Simulation summary

In the lab, Na2SnO3 (C2/c) shows a band gap of 4.2 eV (powder, diffuse reflectance at room temperature).
Q: What does HSE06 hybrid DFT give for sodium stannate (space group C2/m)?
A: The computed band gap is 4.40 eV.